Computed values

We ran HSE06 on tetragonal germanium(IV) oxide (+2% biaxial strain in the (100) plane, other dimensions held) and found that its theoretical bandgap is 3.03 eV. Experiment gives unstrained GeO2 (rutile, P42/mnm) a band gap of 4.6 eV (single crystal, spectroscopic ellipsometry). When CaCdZn₆S₈ (P-42m) is calculated with rSCAN, the hole eff. mass (directional harmonic avg.) is 0.559 m_e. When cubic perovskite lead metastannate (at 4 GPa, started as Pmmm) is calculated with PBE, the volume per atom is 13.6 A^3/atom. Measurements on PbSnO3 (Fd-3m) at ambient pressure find a volume of 15.39 Å³/atom (diffraction). When Sn₅SiGe₆ (P31m) is calculated with r2SCAN, the volume per atom is 27.3 A^3/atom. When CsRbO (F-43m) (-0.5% biaxial strain in the (001) plane) is calculated with HSE06@PBE, the theoretical bandgap is 3.11 eV. When PbSrRu₂O₆ (P4mm) (on the lattice of PbSrSn2O6) is calculated with PBE, the average nearest-neighbor distance is 2.129 Å and the avg. NN distance at the Ru site (6 neighbors) is 2.070 Å. We ran HSEsol on a sheet of platinum(IV) selenide (-0.5% uniaxial strain in its plane, at right angles to a shortest lattice vector) and found that its theoretical bandgap is 1.88 eV. When magnesium titanium trioxide (R-3) (on the lattice of MnTiO3) is calculated with PBE (remark: doubtful), the conduction-band effective mass is 3.61 m_e.